First-principles data

D0c Pt₃Al; PBEsol; volume: 14.5 Å³/atom
V5RhAl2 (P-4m2); r2SCAN; volume: 13.5 Å³/atom
Cu₄In₃Bi intermetallic (No. 8); r2SCAN; volume: 19.1 Å³/atom
Ta₂Cu₂C (tantalum copper carbide) (No. 166); r2SCAN+SOC; density of states within about 0.2 eV of the Fermi level: 0.223 states/eV per atom
Pt2CuAl4 (R-3m); LAK; density of states within about 0.2 eV of the Fermi level: 0.298 states/eV per atom
CaPdGa₂Ge (calcium palladium gallium germanide) (No. 107); SevenNet-0 (machine-learned potential); lowest optical phonon at the zone centre (negative if imaginary): 49.09 cm⁻¹
Mg6GeO8 (Fm-3m), +1.6% biaxial strain in the (001) plane, other dimensions held; HSE06; calculated band gap: 5.98 eV
VRh₃ intermetallic (No. 221), -0.8% isotropic strain within the (001) plane; LDA (remark: doubtful: the average over energy may be far from the value at the Fermi level itself, and can even change the other way); density of states within about 0.2 eV of the Fermi level: 0.606 states/eV per atom
ZrMo₂O₈ (zirconium molybdenum oxide) (No. 12); vdW-DF-cx; hole mass (harmonic mean over directions): 2.207 m_e
Cr2OSBr2 (Pmmn), at 1 GPa; HSE06; largest spin moment on one atom: 2.788 μB
La3Sc2In2N7 (I4/mmm); r2SCAN; density of states within about 0.4 eV of the Fermi level: 0.042 states/eV per atom
HfSn₂S₆ (hafnium tin sulfide), isolated sheet; HSE06; calculated band gap: 1.90 eV
stannite-type Cu₂CdSnS₄; LDA; volume: 20.1 Å³/atom
PbZn3S2Se2 (Cmm2); PBEsol+D3(BJ) (remark: doubtful: it relaxed to a cell whose proportions differ from the given one's by over 8%); formation energy: -0.56 eV/atom
Ca₂LaPt₂PdGa₃ (No. 38), under 6 GPa; r2SCAN; density of states within about 0.2 eV of the Fermi level: 0.507 states/eV per atom
HgCoC4N4Se4 (I-4), +1.6% biaxial strain in the (001) plane; LDA; largest spin moment on one atom: 2.376 μB
Cs₂U₂O₇ (cesium uranium oxide) (No. 12), +2.25% isotropic strain within the (001) plane; B3PW91; calculated band gap: 3.74 eV
cubic HfO₂ (No. 225); PBEsol+U; volume: 10.5 Å³/atom [lab value: volume = 11.15 Å³/atom (diffraction)]
Ga₃Al₂P₄Bi (No. 160); PBEsol; formation energy: -0.30 eV/atom
UPt₂Al₃ intermetallic (No. 191); HISS (remark: not the ground state); calculated band gap: 0.00 eV
ordered Sr₂.₅Ca₀.₅Mg₂ (No. 123); PBEsol; formation energy: -0.04 eV/atom
ErLi₂Au₃ intermetallic (No. 123); SevenNet-l3i5 (machine-learned potential) (remark: not the ground state; without LO-TO splitting); highest zone-center phonon: 341 cm-1
As2S3 (P-1), +2% biaxial strain in the (001) plane; HSE06+D3; lattice constant a: 5.904 Å; lattice constant b: 9.034 Å; lattice constant c: 10.51 Å; density: 3.073 g/cm³; mean distance to the nearest neighbour: 2.256 Å; shortest distance from As to its first shell of neighbours: 2.251 Å [lab value: As2S3 (P-1): a = 5.758, b = 8.717, c = 10.268 Å (single crystal, single-crystal X-ray diffraction, on the paper's own axes); unstrained As2S3 (orpiment, P21/c): density = 3.4 g/cm³]
wurtzite MgTe; WC; elastic constant C33: 56.09 GPa; elastic constant C44: 9.66 GPa; Poisson's ratio (Hill average): 0.364; longitudinal speed of sound in a polycrystal: 3.675 km/s; transverse speed of sound in a polycrystal: 1.700 km/s; elastic Debye temperature: 177.1 K